DFT results

CuIn<sub>4</sub>AlO<sub>8</sub> (space group F-43m, cubic) by BEEF-vdW (remark: doubtful: the average over energy may be far from the value at the Fermi level itself, and can even change the other way) -> DOS spin polarization near E<sub>F</sub> -22.99 %
Ba2HfBiO6 (space group P21/c), on the lattice of Sr2HfBiO6 by GGA-PBEsol -> ⟨d<sub>NN</sub>⟩ 2.168 Å, ⟨d⟩ from the Ba site to its 8 NNs 2.827 Å
MoCr<sub>2</sub>AlC<sub>2</sub> (space group P6<sub>3</sub>/mmc, hexagonal) by GGA-PBEsol -> c<sub>13</sub> 128.3 GPa, c<sub>33</sub> 366.4 GPa, c<sub>44</sub> 108.4 GPa, largest atomic spin magnetic moment 0.669 μ_B, VRH Poisson's ratio 0.252, longitudinal wave velocity of the polycrystalline aggregate 7.526 km/s
carbon dioxide-III (space group Cmce, orthorhombic) by HSE06+D3 (remark: doubtful: two programs disagree under rVV10) -> atomic volume 15 Å³/atom; vs experimental value: CO2 (Pa-3): volume 14.82 Å³/atom (150 K, diffraction)
MgTaPt<sub>2</sub> (space group Fm-3m, cubic) by GGA-PBEsol -> bulk modulus K 202 GPa
vacancy-ordered double perovskite rubidium hexachloroplatinate (space group Fm-3m, cubic), (001) biaxial strain, ε = -0.5% by r²SCAN -> strain energy per atom 0.118 meV/atom, average in-plane stress (tensile positive) -0.138 GPa
CsIrF<sub>6</sub> (space group R-3m, rhombohedral) by r²SCAN -> atomic volume 18 Å³/atom
EuOBr (space group P4/nmm), +2.4% uniaxial strain along [001], other dimensions held by HSE06+D3(BJ) -> net spin moment 2.0 μB per atom
BaPt<sub>4</sub>Ag (space group F-43m, cubic) by HISS -> atomic volume 19 Å³/atom
CoSc<sub>2</sub>O (space group R-3m, rhombohedral) by HSE (remark: without LO-TO splitting) -> ω<sub>max</sub>(Γ) 394 cm^-1
ordered W<sub>0.75</sub>Mo<sub>0.25</sub>N (space group Fmm2, orthorhombic) by r²SCAN -> density of states N(E) averaged over approximately E<sub>F</sub> ± 0.4 eV 0.506 states/eV per atom
MgV<sub>2</sub>B<sub>6</sub> (space group P6/mmm, hexagonal) by PBEsol+DMFT -> highest long-lived on-site d-electron moment in the paramagnetic (PM) phase 0.103 μ_B, largest equal-time local magnetic moment of any d shell 1.787 μ_B, quasiparticle mass enhancement 1.203
Nb3CrAl2C2 (space group P3m1) by RPA@r²SCAN -> ΔE<sub>f</sub> -0.5 eV atom⁻¹
ordered Ga<sub>0.2</sub>In<sub>0.8</sub>As<sub>0.2</sub>Sb<sub>0.8</sub> (space group Cm, monoclinic) by r²SCAN -> volumetric mass density 5.573 g/cm³, ⟨d<sub>NN</sub>⟩ 2.695 Å, cell parameter a 14.97 Å, b 4.515 Å, c 11.05 Å, conventional unit-cell parameter β 119.5 °
HfCuZn (space group P-62m) by SevenNet-0 (machine-learned potential) -> atomic volume 16 Å³/atom
ordered SrTa<sub>0.5</sub>Nb<sub>0.5</sub>NO<sub>2</sub> (space group P4cc, tetragonal), P = 7.5 GPa by r²SCAN+rVV10 -> harmonic mean of the directional hole effective masses 0.493 mₑ